an optimally tuned hybrid with spin-orbit coupling run on BaGa2SiS6 (P1) finished: theoretical Eg = 4.44 eV; vs observed: BaGa2SiS6 (trigonal, R3): band gap 3.75 eV
r2SCAN+rVV10 run on scandium gallium sulfide Sc2GaS (Cmcm), temperature: 300, grain: 1 finished: four-phonon scattering fraction for heat-carrying modes at 300 K from the Boltzmann transport equation with r2SCAN = 10.4 %, κ-weighted median phonon MFP (r2SCAN, BTE, 300 K) = 54.1 nm
r²SCAN run on orthorhombic Fe3B finished: theoretical density = 7.47 g cm⁻³, decomposition energy ΔEd (compound minus competing phases) = 21 meV per atom, cohesive energy = 5.20 eV atom⁻¹, N(EF) = 0.42 per eV per atom; vs observed: Fe3B (tetragonal, I-4): density 7.3 g/cm³
r²SCAN run on Sc4BS3 (Cmmm) finished: formation energy from the elements = -1.79 eV atom⁻¹
Meep, on r2SCAN run on hafnium nitride Hf5N2 (C2/c) finished: wire-grid PER at 365 nm = 24.3 dB, optical transmission through the wire-grid polarizer (WGP) at 365 nm = 65 %
Boltzmann equation in r2SCAN run on chalcopyrite CuGaTe2 (I-42d), temperature: 300 finished: Tr(κL)/3 (r2SCAN, T = 300 K) = 11.8 W/(m·K), lattice contribution to the thermal conductivity along the least conducting axis at 300 K, calculated by solving the BTE with the r²SCAN functional = 11.74 W/(m·K), max-to-min anisotropy ratio of the phonon thermal conductivity at 300 K from r²SCAN BTE calculations = 1.00, average relative linewidth ⟨Γ/ω⟩ at 300 K from the r2SCAN phonon Boltzmann equation = 1.01 %, fraction of the phonon thermal conductivity carried by interband tunneling at 300 K (r2SCAN BTE) = 1.30 %; vs observed: thermal conductivity 5.5 W/(m K) (polycrystal, 97% dense, 300 K, absolute steady-state method)
time-dependent r2SCAN run on CsFeSiO4 (Pna2_1) finished: energy of the dominant peak in the electron energy-loss spectrum from time-dependent DFT = 23.0 eV
r²SCAN run on Sc3AsSe2 (Immm) finished: r2SCAN resistivity of a square wire of width 8 nm at 300 K, including any spin-orbit correction = 29.4 uOhm cm, electron transport relaxation time τtr at 300 K (Drude model, r2SCAN, incl. any SOC correction) = 9.3 fs, phonon-limited resistivity at 77 K from the Ziman formula (r2SCAN, including any spin-orbit correction) = 3.24 uOhm cm, plasma frequency (r2SCAN, with any SOC correction) = 4.67 eV, relative increase in electron-phonon resistivity with temperature at 300 K in r²SCAN (spin-orbit correction included, if any) = 0.369 % per K, resistivity anisotropy ρ_max/ρ_min (r2SCAN, with any spin-orbit correction) = 1.55
derived from AMSET without the carriers' screening of phonons (r2SCAN's bands fitted to HSE06's, with spin-orbit coupling), and from the phonons' Boltzmann equation (r2SCAN) run on yttrium scandium nitride Y2ScN3 (P-3m1) finished: ZT_max (n-type, T = 900 K, κph scaled from 300 K) = 0.365
r2SCAN+rVV10 run on NaCl-type MnTe finished: theoretical Eg = 0.56 eV; vs observed: MnTe (hexagonal, P63/mmc): optical gap 1.35 eV (80 K, optical absorption)
r²SCAN run on silver zinc indium telluride AgZnInTe3 (Cm) finished: electronic dielectric permittivity εel (r2SCAN meta-GGA) = 9.14
r2SCAN+rVV10 run on TeSe2 (C2) finished: net magnetization = 0.00 μB/atom
r2SCAN+U run on zinc manganese iron oxide ZnMnFe4O8 (F-43m) finished: shear modulus of elasticity = 70 GPa, E = 185 GPa
Meep, on r2SCAN run on holmium bismuth oxide Ho6BiO12 (R-3) finished: wire-grid PER at 193 nm = 8.2 dB, optical transmission through the wire-grid polarizer (WGP) at 193 nm = 52 %
isotropic Eliashberg theory in r2SCAN run on zirconium zinc oxide Zr4Zn2O (C2/m) finished: isotropic Migdal–Eliashberg critical temperature = 6.2 K
r²SCAN run on calcium nickel germanide CaNiGe2 (Cmcm) finished: shear modulus of elasticity = 43 GPa, E = 110 GPa
r2SCAN+D4 run on SbAs3Te6 (P2_1/m), (10-1) face finished: surface energy γ = 0.23 J m⁻²
r²SCAN run on Mg4NiIn intermetallic (P4/mmm) finished: theoretical density = 3.84 g cm⁻³, decomposition energy ΔEd (compound minus competing phases) = 74 meV per atom, cohesive energy = 2.37 eV atom⁻¹, N(EF) = 0.39 per eV per atom
r²SCAN run on Ba2Fe2OS2F2 (I4/mmm) (remark: without scattering by spins) finished: lattice thermal conductivity along the a axis at 300 K from the Boltzmann transport equation with r2SCAN = 3.88 W/(m·K), κ_lat,b (300 K, BTE, r2SCAN) = 3.88 W/(m·K), c-axis lattice thermal conductivity at 300 K from the Boltzmann transport equation with r2SCAN = 2.01 W/(m·K), κL (avg., isotopically pure, 300 K, r2SCAN-BTE) = 3.27 W/(m·K), lattice thermal conductivity along the most conductive direction at 300 K (BTE, r2SCAN) = 3.88 W/(m·K)
r2SCAN+U with independent particles and r2SCAN+U's gap, at 589 nm run on Ni3(AsO4)2 (Cmce) finished: birefringence Δn at 589 nm for a photon energy below the direct gap = 0.030, real part of the refractive index at 589 nm (provided the direct gap exceeds the photon energy) = 2.08
an optimally tuned hybrid (PBE-based, with a spin-orbit correction) run on Ca2AlNbO6 (P21/c) finished: offset of the lowest direct gap above the band gap, calculated with the optimally tuned hybrid = 0.08 eV
strained cells' stresses (r2SCAN) run on scandium rhodium telluride ScRhTe (F-43m), temperature: 600, bands: hse06, carriers: holes, doping: 19 finished: longitudinal modulus used as AMSET input = 190 GPa
r²SCAN run on tantalum cobalt silicide Ta6Co16Si7 (Fm-3m) finished: volume = 11.9 Å³ per atom
r2SCAN+rVV10 run on zirconium cobalt silicide ZrCo3Si2 (C2/m) finished: ratio of the second-largest to the largest principal plasma energy = 0.88, solar absorptance αs (flat surface) = 45 %, T_vis (daylight, 10 nm thick film) = 22 %, plasmonic figure of merit −ε′/ε″ at 633 nm = 0.00, optical reflectivity at a wavelength of 633 nm = 55 %, polarization contrast in reflectance at 633 nm = 2 points
r2SCAN0 run on SrDy2O4 (Pnma) finished: ion-clamped dielectric constant = 3.58, lowest zone-center optical phonon frequency = 60 1/cm, highest Γ-point phonon frequency including LO–TO splitting = 645 1/cm
vdW-DF3-opt2 run on CdI2-type TiTe2 finished: volume = 26.3 Å³ per atom; vs observed: volume 26.76 Å³/atom (diffraction)
PBEsol run on magnesium palladium telluride MgPd5Te (P4/mmm), wavelength: 633, thickness: 10 finished: b* (yellowness/blueness) = 5, chroma √(a*² + b*²) = 4.9, solar absorptance αs (flat surface) = 34 %, T_vis (daylight, 10 nm thick film) = 22 %, hyperbolic window width ΔE = 0.00 eV, polarization contrast in reflectance at 633 nm = 5 points
r²SCAN run on Rb2CdSnTe4 (I-42m) finished: shear modulus of elasticity = 10 GPa, E = 26 GPa
r²SCAN run on Ba5LaO6 (C2/m) finished: ρph(300 K) along the best-conducting direction (r2SCAN, SOC-corrected where applicable) = 37.85 uOhm cm
r2SCAN+rVV10 run on Hf2ZrN4 (Pnma) finished: net magnetization = 0.00 μB/atom
r²SCAN run on C54 TiGe2 finished: shear modulus of elasticity = 92 GPa, E = 220 GPa
r²SCAN run on Mg2GeO4 (Imma) finished: lattice thermal conductivity along the most conductive direction at 300 K (BTE, r2SCAN) = 22.98 W/(m·K)